In the lab, VAgO3 (C2/c) shows a volume of 14.08 Å³/atom (diffraction). According to DFT-r2SCAN, orthorhombic VAgO3 (Fmmm) has a volume per atom of 16.1 A^3/atom.
According to Boltzmann equation in PET-MAD, on a structure that the potential relaxed and DFT didn't, tetragonal PdCuO2 (P42/mmc) (temperature: 300) has a fractional contribution of the wave-like channel to κph at room temperature from the BTE using a machine-learning potential (MLP) of 1.41 %, a 4-phonon scattering normalised by total scattering for heat-transporting modes at room temperature (phonon Boltzmann equation, MLFF) of 10.5 %, a phonon MFP at 50% of cumulative κL at room temperature from the Boltzmann transport equation with an MLIP of 101.6 nm, an a-axis lattice thermal conductivity at room temperature (BTE, machine-learned potential) of 29.18 W/mK, a bb component of the lattice thermal conductivity tensor at room temperature (BTE with MLIP force constants) of 29.18 W/mK and a c-axis lattice thermal conductivity at room temperature from the Boltzmann transport equation with a machine-learned potential of 33.15 W/mK.
At the r²SCAN+rVV10 level, Cd4PTe2I (Pmn21) shows a volume per atom of 33.1 A^3/atom.
At the DFT-r2SCAN level, Ti8C5 (R-3m) shows an incompressibility of 180 GPa.
According to DFT-r2SCAN, hexagonal MoSiC2 (P63mc) has a calculated density of 5.95 g/cm^3, a cohesive energy per atom of 6.24 eV/atom and a density of states at the Fermi energy of 0.011 per eV per atom.
At the DFT-r2SCAN level, orthorhombic Ta4Cu2O11 (Ama2) shows an incompressibility of 198 GPa.
According to DFT-PBEsol, CrRu3B8 (P-6m2) has a formation energy of -0.34 eV/atom.
According to DFT-r2SCAN, orthorhombic Ga2Se3 (Imm2) has a computed Kane parameter Ep for the transition across the lowest direct bandgap of 1.49 eV.
According to r²SCAN+rVV10, Nb2I5Br (Pmmn) has a shear modulus μ of 10 GPa and a tensile modulus of 25 GPa.
According to DFT-r2SCAN, tetragonal Al5Mn3 (I4/mmm) has a net magnetic moment μ of 0.35 Bohr magnetons per atom.
According to DFT-r2SCAN, the (2-1-12) surface of trigonal TaTiYO6 (P312) has a surface energy γ of 1.10 J m⁻².
According to phonons alone in r²SCAN, at 300 K, hexagonal Sc3B4S (P-6m2) (spin-orbit: if heavy) has an electron-phonon resistivity ρe-ph at room temperature of 16.62 micro-ohm cm and an electron λ_mfp (300 K, r2SCAN, any SOC correction applied) of 9.8 nm.
At the r²SCAN+rVV10 level, CsCu2VTe4 (C2) shows a computed energy gap of 0.72 eV.
At the DFT-HSE06 level, tetragonal In4Ta4O3CN2F16 (P4mm) (non-spin-polarized) shows a computed lowest direct bandgap of 4.13 eV and a calculated density of 4.11 g/cm^3.
According to DFT-r2SCAN, the (211) surface of cubic Ta2Sr2O7 (Fd-3m) has a surface energy γ of 1.18 J m⁻².
Experiment gives GaP (F-43m) a static permittivity of 11.1 (cubic). At the r²SCANh level, zinc-blende GaP shows a static dielectric constant κ of 10.9.